Simulation summary

formula, space group, system, functional, atomic volume [Å³ per atom], experiment
HfTi2Ga4, Immm, at 8 GPa, HSE06, 15.5, -
RbAuF6, R-3, -, HSE06, 17.0, -
B2Sb4N3P3, No. 156, -, rVV10, 18.2, -
CCl3F3Pb, C2/m, -, r2SCAN+D3(BJ), 24.0, -
In2GaAlN4, P3m1, -, PBEsol, 13.2, -
La2Cu2Se5, No. 84, -, HSE06, 25.3, -
Sb2Sc2Se3Te3, No. 160, biaxially strained by -0.5% in the (0001) plane, r2SCAN+D3(BJ), 27.7, -
V5Se4, No. 87, biaxially strained by +1.5% in the (001) plane, PBEsol, 15.7, -
lanthanum tungsten nitride, No. 12, -, r2SCAN, 16.0, -
argon, No. 166, -, rev-vdW-DF2, 36.6, -
magnesium pyrovanadate, No. 2, uniaxial [010] strain of -1%, r2SCAN, 12.0, unstrained Mg2V2O7 (P-1): volume 12.13 Å³/atom (diffraction)
La8Pt2Se2TeS3, No. 12, biaxially strained by -0.75% in the (100) plane, HISS, 27.7, -